Q: What does MACE-MPA-0 (machine-learned potential) give for Co2PtCu8 (No. 12)?
A: The bulk modulus K is 144 GPa.

Task: estimate the r2SCAN result for MnRh2SeO8 (No. 10) (same cell size and shape as MnRh2TeO8).
Answer: net magnetization 0.3 μB/atom

Task: estimate the r2SCAN+SOC result for V2GaB (P63/mmc).
Answer: DOS within ~0.2 eV of EF 0.342 states/eV per atom

Task: estimate the PBEsol result for AgAu4InSn2 (No. 25).
Answer: DOS within ~0.2 eV of EF 0.311 states/eV per atom

Q: What does MACE-MPA-0 (machine-learned potential) give for ScTa5 (No. 12)?
A: The average volume per atom is 19 Å³/atom.

Task: estimate the HSE06 result for LuAgS2 (No. 109).
Answer: electron effective mass m* 0.27 mₑ

Q: What does PET-OMAD-S (machine-learned potential) give for In2Al4N5Sb (No. 156)?
A: The average volume per atom is 14 Å³/atom.

Measurements on Bi2O3 (P-421c) find a volume of 16.88 Å³/atom (diffraction).
Q: What does rVV10 give for bismuth oxide (No. 160)?
A: The average volume per atom is 20 Å³/atom.

Task: estimate the r2SCAN result for Ta3W5 (R32) (remark: doubtful: two programs disagree under PBEsol).
Answer: real refractive index (589 nm) 3.905 and optical constant k at λ = 589 nm 4.103

Q: What does SevenNet-l3i5 (machine-learned potential) give for Be2CuInTe4 (No. 121)?
A: The lowest Γ-point phonon frequency excluding acoustic modes (imaginary reported as negative) is 59.96 cm-1.

Q: What does r2SCAN give for NaMg2InSe4 (No. 121)?
A: The calculated band gap is 2.6 eV.

Q: What does N12 give for Sb3Ga3N5As (P3m1) (+1% biaxial strain in the (0001) plane)?
A: The calculated band gap is 0.0 eV.